Zr3TaC2N2 (space group R-3m) / r2SCAN+D3(BJ)-ATM / atomic volume: 12.0 Å^3/atom
K2SnH6 (space group P-3m1) / DFT (LDA) / atomic volume: 12.8 Å^3/atom
FeCo<sub>3</sub>Al<sub>2</sub> (space group P4/mmm, tetragonal) / HSEsol / atomic volume: 11.3 Å^3/atom
TiAs<sub>2</sub>O<sub>6</sub>ClF (space group P3, trigonal) / DFT (LDA) (remark: doubtful: it relaxed to a cell whose proportions differ from the given one's by over 8%) / atomic volume: 15.0 Å^3/atom
InGa<sub>4</sub>P<sub>3</sub>As<sub>2</sub> (space group R3m, rhombohedral) / PBE0 / atomic volume: 22.4 Å^3/atom
Na3LiSe2 (space group P-4m2) / BEEF-vdW / atomic volume: 25.0 Å^3/atom
delta-Al<sub>3</sub>Ni<sub>2</sub>, [11-20] axis strained uniaxially by -1% / DFT-PBEsol / atomic volume: 13.4 Å^3/atom
B19 TiAu (space group Pmma), +1.5% biaxial strain in the (001) plane / PET-OMat-S (machine-learned potential) / atomic volume: 17.4 Å^3/atom [observed: unstrained TiAu (Pm-3m): volume = 17.23 Å³/atom (diffraction)]
Ga<sub>5</sub>PSb<sub>4</sub> (space group R3m, rhombohedral) / DFT-r2SCAN / atomic volume: 27.1 Å^3/atom
PdPtAgZn (space group I4/mmm, tetragonal) / DFT-HSE06 / atomic volume: 15.2 Å^3/atom
Li<sub>3</sub>Ta<sub>2</sub>BiO<sub>9</sub> (space group P-3m1, trigonal) / DFT-HSE06 / atomic volume: 12.6 Å^3/atom
Ag<sub>3</sub>VSe<sub>4</sub> (space group P-43m, cubic) / optB88-vdW / atomic volume: 30.0 Å^3/atom